Computed values

Calculations on tetragonal NbRu2Ti in P4/mmm with PBEsol yield a heat of formation of -0.47 eV atom⁻¹.

Calculations on monoclinic HgMgSSe3Zn2 in Cm with OFR2 yield a heat of formation of -0.77 eV atom⁻¹.

With r²SCAN, we obtain for orthorhombic Al2Co10Mo2NbTa in Imm2 a heat of formation of -0.01 eV atom⁻¹.

With LDA, we obtain for orthorhombic C2Hf3N3Ti2 in Imm2 (remark: doubtful: it includes the strain energy of another functional's geometry) a heat of formation of -1.87 eV atom⁻¹.

With PBEsol, we obtain for Au5Sn4 in I4/m a heat of formation of -0.07 eV atom⁻¹.

With PBEsol, we obtain for GeSiC in I-4m2 a heat of formation of 0.33 eV atom⁻¹.

Calculations on tetragonal In2Pd2Zn in P4/mbm with rev-vdW-DF2 (remark: doubtful: it includes the strain energy of another functional's geometry) yield a heat of formation of -0.39 eV atom⁻¹.

With SCAN, we obtain for orthorhombic HfO3Sr in Ima2 (remark: doubtful: it includes the strain energy of another functional's geometry) a heat of formation of -3.56 eV atom⁻¹. Measurements on HfO3Sr (Pnma) find a formation enthalpy of -1784 kJ/mol (298 K, Kubaschewski's thermochemical tables).